DFT results

According to MEAM (force field), MnFe3 (space group P4/mmm) (-1% biaxial strain in the (110) plane) has an atomic volume of 11.8 Å3/atom.

According to PET-OMat-S (machine-learned potential), LuNiFeO4 (space group R3m) (+1.2% biaxial strain parallel to (0001)) has an atomic volume of 12.4 Å3/atom.

At the SevenNet-l3i5 (machine-learned potential) level, OsRh3B8 (space group Amm2) (-1.6% biaxial strain in the (001) plane) shows an atomic volume of 9.1 Å3/atom.

According to GGA-PBE, tetragonal BaO2 (space group I4/mmm) has an atomic volume of 17.0 Å3/atom. Measurements on it find a volume of 16.33 Å³/atom (diffraction).

According to GGA-PBE, K2RuCl3Br3 (space group R3m) has an atomic volume of 29.9 Å3/atom.

At the GGA-PBE level, Lu8MnZn3 (space group P6_3mc) shows an atomic volume of 23.6 Å3/atom.

According to rev-vdW-DF2, AgAuB2C2 (space group P-3m1) (-1% biaxial strain in the (0001) plane) has an atomic volume of 11.0 Å3/atom.

According to LDA, ordered InP0.5As0.5 (space group I-42d) (under uniaxial strain of +1% in the [001] direction) has an atomic volume of 26.3 Å3/atom.

At the PET-OMAD-S (machine-learned potential) level, ordered LuIn1.5Ga1.5 (space group Pmm2) shows an atomic volume of 20.7 Å3/atom.

At the LDA level, SnOS (space group P-4m2) shows an atomic volume of 17.8 Å3/atom.

At the LDA level, ScGe2SbTe5 (space group P3m1) shows an atomic volume of 27.8 Å3/atom.

At the GGA-PBEsol level, BaPbHfZrO6 (space group Pmmm) (+1% uniaxial strain along [010]) shows an atomic volume of 14.4 Å3/atom.

According to GGA-PBE, ordered GaP0.5Sb0.5 (space group P-4m2) has an atomic volume of 25.2 Å3/atom.

According to MACE-MPA-0 (machine-learned potential), HfTiO4 (space group C2/m) (+1.2% biaxial strain in the (001) plane) has an atomic volume of 13.2 Å3/atom.

At the r²SCAN+D3(BJ) level, CuS (space group P6_3mc) shows an atomic volume of 16.9 Å3/atom. Experiment gives CuS (P63/mmc) a volume of 16.82 Å³/atom (55 K, diffraction).

At the PBE+D3(BJ) level, MgSn5O6 (space group P4mm) shows an atomic volume of 17.3 Å3/atom.

According to r²SCAN, pyrochlore Y2Zr2O7 (-2.4% biaxial strain parallel to (001)) has an atomic volume of 12.7 Å3/atom.

According to r²SCAN, CdHgZn2S4 (space group Cm) has an atomic volume of 22.5 Å3/atom.

According to SevenNet-l3i5 (machine-learned potential), InGa3N2As2 (space group Pm) has an atomic volume of 18.5 Å3/atom.

According to PET-OMat-S (machine-learned potential), MgCd2ZnTe4 (space group I-4) (+1% biaxial strain in the (001) plane) has an atomic volume of 34.3 Å3/atom.

At the MACE-MPA-0 (machine-learned potential) level, LaIn2 (space group Imma) shows an atomic volume of 28.6 Å3/atom.

According to GGA-PBE, NbVN2 (space group Pmm2) has an atomic volume of 9.8 Å3/atom.

According to GGA-PBE, ordered AgI0.5Br0.5 (space group Imm2) has an atomic volume of 27.1 Å3/atom.

According to LDA, cubic TiF3 (remark: doubtful: the cell isn't fully relaxed) has an atomic volume of 14.2 Å3/atom. Experiment gives TiF3 (R-3c) a volume of 14.53 Å³/atom (diffraction).